Simulation summary

Compound & Symmetry & Case & Theory & Remark & Result & lab value \\
\hline
ScBi₃Ru₂O₉ & C2/m & at 20 GPa & HSE & - & magnetization M 0.14 μB/atom & - \\
TaMoRh2 & P4/mmm & at 2.5 GPa & GGA-PBEsol & - & density of states within about 0.4 eV of the Fermi energy 0.702 states/eV per atom & - \\
Ru₂CoCu₅ & P3m1 & - & vdW-DF-C09 & - & magnetization M 0.15 μB/atom & - \\
Rb2SeCl4Br2 & I4/mmm & - & HSE & - & cell volume per atom 31.4 Å3/atom & - \\
Hg₂AgSb & Amm2 & - & PET-MAD-S 1.6 (machine-learned potential) & doubtful & B0 42 GPa & - \\
delafossite ScCuO₂ & R3̄m & +1.5% biaxial strain in the (0001) plane & r2SCAN-L & - & theoretical smallest direct gap 2.382 eV & unstrained ScCuO2 (3-layer polytype, R-3m): optical gap 3.88 eV (powder, UV-vis absorption spectra) \\
IrCo₆Ag₅ & Cmmm & - & SevenNet-l3i5 (machine-learned potential) & - & E_f 0.42 eV atom⁻¹ & - \\
Mg₂ZnAl₂ & P2/m & - & GGA-PBEsol & doubtful & density of states within about 0.2 eV of the Fermi energy 0.390 states/eV per atom & - \\